Simulation summary

In the lab, AlN (F-43m) shows a smallest direct gap of 5.93 eV (film, spectroscopic ellipsometry).
Task: estimate the HSE12 result for rock-salt AlN.
Answer: calculated min. direct gap 7.995 eV and directionally averaged hole effective mass (harmonic mean) 0.544 m₀

Q: What does LC-ωPBE give for orthorhombic MgZn4Se4Te in Imm2 (remark: doubtful: the k-mesh, or the interpolation on it, may be too coarse)?
A: The calculated min. direct gap is 7.970 eV.

Q: What does B3PW91 give for tetragonal CsBe4As3 in P4/mmm (uniaxial ε_[001] = +3%, ε_⊥ = 0)?
A: The calculated min. direct gap is 1.858 eV.

Task: estimate the r2SCAN result for triclinic Ag4B4TeSSe6 in P1.
Answer: calculated min. direct gap 1.818 eV

In the lab, AgInTe2 (I-42d) at ambient pressure shows a smallest direct gap of 1.12 eV (300 K, absorption).
Task: estimate the HSE06 result for AgInTe2 in I-42d (at 1 GPa).
Answer: calculated min. direct gap 1.040 eV

Q: What does HSE06 give for RbTlF2 in Amm2?
A: The calculated min. direct gap is 4.367 eV.

Task: estimate the HSE06 result for orthorhombic Ca3AlN3 in Cmcm.
Answer: calculated min. direct gap 1.311 eV

Task: estimate the HSE12 result for LiNbIrTl in F-43m.
Answer: calculated min. direct gap 1.766 eV and directionally averaged hole effective mass (harmonic mean) 0.314 m₀

Q: What does r2SCAN+rVV10 give for monoclinic Cs2SnIClBr2 in Pm?
A: The calculated min. direct gap is 0.429 eV.

Q: What does HSE06 give for trigonal InAlPSb in P3m1 (constrained to the InGaPSb lattice)?
A: The calculated min. direct gap is 0.781 eV.

When unstrained Sr3SiO (Pnma) is measured, the band gap is 0.84 eV (powder, diffuse reflectance).
Task: estimate the HSE06 result for orthorhombic antiperovskite Sr3SiO (+6.75% [010]/[001] shear strain).
Answer: calculated min. direct gap 0.836 eV

Q: What does PBEsol give for rhombohedral Mg3Zn4S5Se2 in R3m?
A: The calculated min. direct gap is 1.743 eV.